{"formula": "Cd2PbSnS4", "sg": "#65", "xc": "LDA", "electronic density of states near the Fermi level (within about 0.2 eV) [states/eV per atom]": 0.174}
{"formula": "MnCoGe", "sg": "#194", "case": "+2% equibiaxial strain in (0001)", "xc": "LDA", "electronic density of states near the Fermi level (within about 0.2 eV) [states/eV per atom]": 0.725, "spin polarisation near the Fermi level [%]": -5.72, "maximum site-projected spin moment [Bohr magnetons]": 2.929, "measured": "MnCoGe (hexagonal Ni2In-type, P63/mmc): ordered moment 2.4 μB (for Mn, NMR)"}
{"formula": "Pb2SiGe3", "sg": "Cm", "xc": "RPBE", "electronic density of states near the Fermi level (within about 0.2 eV) [states/eV per atom]": 0.096}
{"formula": "Pt4SiGe3", "sg": "#6", "case": "-1% equibiaxial strain in (010)", "xc": "PW91", "electronic density of states near the Fermi level (within about 0.2 eV) [states/eV per atom]": 0.241}
{"formula": "TiNbAlC", "sg": "#164", "case": "-1.2% uniaxial strain parallel to [1-100]", "xc": "LDA", "remark": "doubtful: the k-mesh, or the interpolation on it, may be too coarse", "electronic density of states near the Fermi level (within about 0.2 eV) [states/eV per atom]": 0.290}
{"formula": "BaCu", "sg": "#194", "xc": "r2SCAN+D4", "electronic density of states near the Fermi level (within about 0.2 eV) [states/eV per atom]": 0.644}
{"formula": "Pt", "sg": "Fm-3m", "xc": "PBE", "electronic density of states near the Fermi level (within about 0.2 eV) [states/eV per atom]": 1.893, "Fermi-surface average of vF [10⁵ m/s]": 4.097, "Hill shear modulus [GPa]": 53.73, "E_Hill [GPa]": 150.4, "elastic tensor component C11 [GPa]": 308.8, "elastic tensor component C12 [GPa]": 220.9, "measured": "shear modulus 64.1 GPa, Young's modulus 168 GPa (fcc), C11 346.7 GPa (cubic, single crystal), C12 245.8 GPa (single crystal, 300 K, inelastic X-ray scattering)"}
{"formula": "CuGaO2", "sg": "#156", "xc": "PBE", "remark": "doubtful: the average over energy may be far from the value at the Fermi level itself, and can even change the other way", "electronic density of states near the Fermi level (within about 0.2 eV) [states/eV per atom]": 0.414}
{"formula": "Ta3Ga2", "sg": "#127", "xc": "LDA", "electronic density of states near the Fermi level (within about 0.2 eV) [states/eV per atom]": 0.342}
{"formula": "SnReS4", "sg": "#156", "xc": "r2SCAN+rVV10", "electronic density of states near the Fermi level (within about 0.2 eV) [states/eV per atom]": 0.399, "spin polarisation near the Fermi level [%]": 62.51, "maximum site-projected spin moment [Bohr magnetons]": 0.894}
{"formula": "Fe2CoNi", "sg": "#123", "case": "+1% [001] uniaxial strain, lateral dimensions fixed", "xc": "LAK", "electronic density of states near the Fermi level (within about 0.2 eV) [states/eV per atom]": 0.895, "Fermi-surface average of vF [10⁵ m/s]": 3.357, "spin polarisation near the Fermi level [%]": -70.58, "maximum site-projected spin moment [Bohr magnetons]": 3.058}
{"formula": "Fe4N", "sg": "Pm-3m", "case": "-0.5% uniaxial strain along [001]", "xc": "rSCAN", "electronic density of states near the Fermi level (within about 0.2 eV) [states/eV per atom]": 0.585, "spin polarisation near the Fermi level [%]": -68.60, "maximum site-projected spin moment [Bohr magnetons]": 3.042, "measured": "unstrained Fe4N (E2_1 cubic, Pm-3m): ordered moment 2.98 μB (for Fe, 1a site)"}